First-principles data

In experiments on unstrained SiO2 (P42/mnm), the optical gap is 8.75 eV (single crystal, 290 K, optical absorption threshold). At the HSE06 level, beta-quartz SiO$_{2}$ (uniaxially strained by +4.5% along [1$\bar{1}$00]) shows a calculated smallest direct gap of 7.498 eV.
At the PET-MAD-S 1.6 (machine-learned potential) level, ScAlN$_{2}$ (space group P3m1) shows a lowest optical phonon at the zone centre (negative if imaginary) of 208.3 cm⁻¹.
At the r²SCAN level, ZrTiSi$_{4}$ (space group Pmmn) shows a lattice constant a of 3.606 Å, a lattice constant b of 3.615 Å, a lattice constant c of 14.25 Å, a density of 4.494 g/cm³, a mean distance to the nearest neighbour of 2.530 Å and a shortest distance from Si to its first shell of neighbours of 2.380 Å.
At the GGA-PBE level, CrFeSTe (space group P3m1) (remark: doubtful: the run may have ended in a false, metastable or unconverged electronic or spin state) shows a net magnetic moment of 0.00 μB per atom.
According to GGA-PBE, WTeMo$_{2}$O$_{12}$ (space group I4mm) (under biaxial strain of +1% in the (001) plane) (remark: doubtful) has a hole mass (harmonic mean over directions) of 1.627 m_e.
According to r²SCAN, Ge$_{2}$SiN$_{4}$ (space group I$\bar{4}$2d) (-2.25% biaxial (100) strain at constant perpendicular cell length) (remark: doubtful) has an energy relative to the unstrained cell of 18.10 meV/atom.
According to r²SCAN, FePtNi$_{6}$ (space group P4/mmm) has a density of states within about 0.2 eV of the Fermi level of 0.996 states/eV per atom, a spin polarisation near the Fermi level of -66.73 % and a largest spin moment on one atom of 3.167 μB.
At the GGA-PBEsol level, ZnB4Ge (space group Pmmm) (on the lattice of ZnB4Pb) shows a mean distance to the nearest neighbour of 2.091 Å and a mean distance from the Ge site to its 12 nearest neighbours of 2.704 Å.
According to TPSS, PdCuSn$_{8}$ (space group C222) (remark: doubtful: it includes the strain energy of another functional's geometry) has a formation energy of -0.17 eV per atom.
According to PET-OMat-S (machine-learned potential), HfZr$_{3}$C$_{4}$ (space group C2/m) has a volume of 12.9 Å³ per atom.
At the PET-MAD-S 1.6 (machine-learned potential) level, rock-salt SrTe (space group Fm$\bar{3}$m) shows a volume of 37.4 Å³ per atom.
At the GGA-PBEsol level, In$_{3}$ScO$_{6}$ (space group R3) shows a volume of 12.4 Å³ per atom.